1. orthorhombic ditantalum pentoxide in No. 65: MACE-MPA-0+D3(BJ) (machine-learned potential) atomic volume 14.1 Å^3/atom [measured: Ta2O5 (Pmmm): volume = 12.73 Å³/atom (diffraction)]
2. orthorhombic Co2RuSi6 in No. 71: DFT (LDA) calculated band gap 0.00 eV
3. gamma-titanium monohydride in No. 131, +1.5% (001) biaxial strain: DFT-PBEsol near-Fermi-level density of states (DOS, window half-width ≈ 0.2 eV) 0.577 states/eV per atom, average electron speed at the Fermi level 2.526 10⁵ m/s, E(ε) − E(0) 2.650 meV atom⁻¹, average in-plane normal stress (+ tensile, − compressive) 2.696 GPa
4. tetragonal ordered Hf0.25Zr0.75O2 in No. 121: DFT-PBE atomic volume 11.5 Å^3/atom
5. orthorhombic Mn3Sn2V3 in No. 38, +1.6% (001) biaxial strain: SevenNet-l3i5 (machine-learned potential) E(ε) − E(0) 4.210 meV atom⁻¹, average in-plane normal stress (+ tensile, − compressive) 2.891 GPa
6. tetragonal Al2Mo in No. 139: rVV10 near-Fermi-level density of states (DOS, window half-width ≈ 0.2 eV) 0.944 states/eV per atom, average electron speed at the Fermi level 3.089 10⁵ m/s
7. tetragonal Al2NiTa in No. 139: EAM (force field) (remark: doubtful: it relaxed to a cell whose proportions differ from the given one's by over 8%) elastic stiffness c11 190.9 GPa, elastic stiffness c12 37.84 GPa, elastic stiffness c13 92.09 GPa, elastic stiffness c33 197.2 GPa, elastic stiffness c44 35.49 GPa
8. TiWO5 in Amm2, -1.5% biaxial strain in the (100) plane: vdW-DF near-Fermi-level density of states (DOS, window half-width ≈ 0.2 eV) 0.091 states/eV per atom
9. B2 YZn in No. 221: WC atomic volume 21.8 Å^3/atom [measured: volume = 22.56 Å³/atom (diffraction)]
10. hexagonal IMoP in No. 187: rev-vdW-DF2 a 3.402 Å, c 12.38 Å, mass density 6.795 g/cm3, mean distance to the closest neighbouring atom 2.621 Å, shortest I–neighbor distance in the first coordination shell 2.804 Å, maximum distance from I to its first-shell neighbors 2.804 Å
11. monoclinic ordered ZnS0.75Te0.25 in No. 8: DFT-PBE electron band mass 0.15 m_0
12. cubic nickelous oxide in No. 216: DFT (LDA) elastic stiffness c12 185.2 GPa, elastic stiffness c44 33.91 GPa, maximum spin magnetic moment on a single atom 0.974 μ_B [measured: NiO (Fm-3m): ordered moment = 1.8 μB (for Ni, neutron diffraction)]
13. orthorhombic CdNb in No. 51, -0.5% (001) biaxial strain: DFT-r2SCAN maximum distance from Cd to its first-shell neighbors 3.170 Å, strain along the (001) plane normal 0.403 %
14. rhombohedral ordered Mg0.75Zn0.25O in No. 166: DFT-HSE06 calculated lowest direct bandgap 4.910 eV
15. stannite CZGeSe, at a pressure of 2 GPa: DFT-PBE atomic volume 21.9 Å^3/atom [measured: Cu2ZnGeSe4 (I-42m) at ambient pressure: volume = 21.73 Å³/atom (diffraction)]
16. orthorhombic MoN2Zr in No. 51: optB88-vdW near-Fermi-level density of states (DOS, window half-width ≈ 0.4 eV) 0.342 states/eV per atom